DFT results

1. Mn$_{6}$Pt$_{5}$Cu (space group Pmmm, #47), (010) biaxial strain, ε = -1.6%: MACE-MPA-0 (machine-learned potential) energy relative to the unstrained cell 2.994 meV/atom, mean in-plane stress, positive in tension -2.057 GPa
2. B20 RhSn, [110] axis strained uniaxially by +1%: LDA (remark: doubtful) density of states within about 0.2 eV of the Fermi level 0.235 states/eV per atom
3. Ti$_{3}$NbO$_{8}$ (space group P2/m, #10), (100) biaxial strain, ε = +3%: r²SCAN+SOC (remark: doubtful) density of states within about 0.4 eV of the Fermi level 0.386 states/eV per atom
4. HfSe$_{2}$ (space group P6$_{3}$/mmc, #194): LDA (remark: doubtful) density of states within about 0.2 eV of the Fermi level 0.189 states/eV per atom
5. PbSi$_{3}$C$_{3}$Sn (space group P3m1, #156), [11$\bar{2}$0] axis strained uniaxially by -3%: LDA (remark: doubtful: the cells may differ in a second way, such as a distortion that only some of them made, so their differences needn't come from the stated change) density of states within about 0.4 eV of the Fermi level 0.195 states/eV per atom
6. WSSe (space group R3m, #160): GW (G0W0 from PBE) calculated band gap 1.15 eV; vs lab value: WSSe (R3m): optical gap 1.77 eV (film, 1 layer, 295 K, micro-photoluminescence peak)
7. LuYOsMg (space group F$\bar{4}$3m, #216): PET-MAD-S 1.6 (machine-learned potential) longitudinal speed of sound in a polycrystal 3.627 km/s, transverse speed of sound in a polycrystal 1.765 km/s, elastic Debye temperature 212.9 K
8. Co$_{4}$Hf$_{4}$Ge$_{7}$ (space group I4/mmm, #139), under biaxial strain of +1% in the (001) plane, other dimensions fixed: PBE (remark: doubtful: the average over energy may be far from the value at the Fermi level itself, and can even change the other way) density of states within about 0.4 eV of the Fermi level 0.573 states/eV per atom